First-principles data

[DFT-PBE] TaSF2 (P4/mmm): K0 = 107 GPa
[DFT-PBE] Heusler InAu2Tm: K0 = 95 GPa
[r2SCAN+rVV10] Mg2ZnSb2 (P3m1): K0 = 51 GPa
[DFT-r2SCAN] GdAl3 (R-3m): K0 = 73 GPa
[r2SCAN+rVV10] RbTlS (Pnma): K0 = 20 GPa
[DFT-r2SCAN] Ce2MnN3 (Immm): K0 = 159 GPa
[r2SCAN+rVV10] tetragonal Sc2RbHTe2 (P4/mmm, #123): K0 = 34 GPa
[DFT-r2SCAN] trigonal Zr2ScP3 (P-3m1, #164): K0 = 128 GPa
[DFT-r2SCAN] trigonal Sn5Li13 (P-3m1, #164): K0 = 31 GPa
[DFT-r2SCAN] ReNiB (Pnma): K0 = 343 GPa
[DFT-r2SCAN] cubic ZrB6 (Pm-3m, #221): K0 = 172 GPa
[r2SCAN+rVV10] hexagonal RuMnAs (P-62m, #189): K0 = 178 GPa
[DFT-r2SCAN] rhombohedral EuCa2SbO6 (R3, #146): K0 = 116 GPa
[DFT-r2SCAN] hexagonal In4LaBa (P6_3/mmc, #194), spin-restricted: K0 = 41 GPa
[DFT-r2SCAN] tetragonal TaCrO4 (I4_1md, #109): K0 = 234 GPa; vs experimental value: TaCrO4 (alloy, P42/mnm): bulk modulus 181 GPa
[DFT-r2SCAN] cubic ZnCoGe (F-43m, #216): K0 = 136 GPa